Calculated properties

PBEsol run on Hf3Pd2Ni2P4 [Pm] finished: formation energy = -1.04 eV/atom
HSE06 run on cesium hexachlorocerate(IV) [Fm-3m] finished: volume = 35.6 Å³/atom [experiment: Cs2CeCl6 (P-3m1): volume 32.48 Å³/atom (diffraction)]
PBEsol+D3(BJ) run on Na5InF8 [R-3m], started as R-3m finished: volume = 14.7 Å³/atom
r2SCAN+D3(BJ) run on ScSeCl [Pmmn] finished: onset of strong absorption (10 per μm) = 2.722 eV, reflectance at 589 nm = 23.93 %, refractive index at 589 nm = 2.914, extinction coefficient at 589 nm = 0.040, refractive index at 193 nm = 1.525, extinction coefficient at 193 nm = 1.314
PBEsol run on Al2In2NAs3 [P3m1] finished: density of states within about 0.2 eV of the Fermi level = 0.114 states/eV per atom
rev-vdW-DF2 run on zirconium tungsten selenide (ZrW4Se10) [P-3m1] finished: density of states within about 0.4 eV of the Fermi level = 0.456 states/eV per atom
LDA run on C12H8Br2AuN4 [P-1], external pressure of 10 GPa finished: theoretical band gap = 0.00 eV
r²SCAN run on Pb4Bi4Se5Te5 [Pm] finished: theoretical band gap = 0.87 eV
r²SCAN run on barium aluminum gallium oxide (BaAl2Ga2O7) [P63/m], external pressure of 4.5 GPa finished: theoretical band gap = 4.91 eV
PBEsol run on Fe5CoNi2 [I4/mmm], -2% biaxial strain in the (001) plane finished: density of states within about 0.2 eV of the Fermi level = 0.866 states/eV per atom, spin polarisation near the Fermi level = -26.04 %, largest spin moment on one atom = 2.536 μB, mean in-plane stress, positive in tension = -6.776 GPa
WC run on Cs2GeCl3Br [I4mm] finished: volume = 33.3 Å³/atom
PET-OMat-S (machine-learned potential) run on Ti3Mo2Cu [P4/mmm] finished: formation energy = -0.10 eV/atom
rSCAN run on C8H26Al2N4 [P-1] finished: electron effective mass = 1.11 m_e
r2SCAN+SOC run on WCoNi2Al4 intermetallic [P4/mmm] finished: density of states within about 0.2 eV of the Fermi level = 0.372 states/eV per atom, largest spin moment on one atom = 1.328 μB, largest orbital moment on one atom, in size = 0.074 μB
LMBJ run on beta-tridymite silica [P63/mmc], +2.4% [1-100]/[0001] shear strain finished: theoretical smallest direct gap = 9.148 eV [experiment: unstrained SiO2 (P42/mnm): optical gap 8.75 eV (single crystal, 290 K, optical absorption threshold)]
LDA run on TiTaRe4 intermetallic [F-43m], fixed TiTaCr4 cell finished: density of states within about 0.2 eV of the Fermi level = 0.888 states/eV per atom
r2SCAN+D3(BJ) run on zinc nitride (ZnN3) [P21/c], fixed HgN3 cell (remark: doubtful: a control may not isolate what it is meant to, or may not be quite as described) finished: theoretical smallest direct gap = 2.780 eV
PBEsol+DMFT run on Cr2NiAg intermetallic [P4/mmm], fixed Cr2NiCu cell finished: theoretical band gap = 0.00 eV
PET-OMat-S (machine-learned potential) run on Ni2Cu4SiGeO10 [Cm], ε_[001] = +1.5%, uniaxial finished: energy relative to the unstrained cell = 1.520 meV/atom, uniaxial stress, positive in tension = 2.706 GPa
Hartree-Fock run on NaSbTe2 [Fdd2] (remark: doubtful: it includes the strain energy of another functional's geometry) finished: energy relative to the C2/c order = 31.54 meV/atom
HSE06 run on FeIr4In3 intermetallic [P4/mmm], (001)-plane biaxial strain: +2.4%, cell clamped out of plane finished: density of states within about 0.2 eV of the Fermi level = 0.282 states/eV per atom, spin polarisation near the Fermi level = -21.38 %, largest spin moment on one atom = 3.800 μB
HSE06 run on strontium magnesium oxide (SrMg2O3) [Immm] finished: theoretical smallest direct gap = 4.980 eV, hole mass (harmonic mean over directions) = 0.886 m_e
HSE06 run on CsHgAlCl6 [P312] finished: elastic constant C33 = 18.99 GPa, elastic constant C44 = 5.69 GPa, Poisson's ratio (Hill average) = 0.359, longitudinal speed of sound in a polycrystal = 2.738 km/s, transverse speed of sound in a polycrystal = 1.285 km/s, elastic Debye temperature = 134.8 K
LDA run on zirconium cobalt phosphide (ZrCo6P4) [P-6m2], +2.4% biaxial strain parallel to (10-10) finished: density of states within about 0.4 eV of the Fermi level = 0.706 states/eV per atom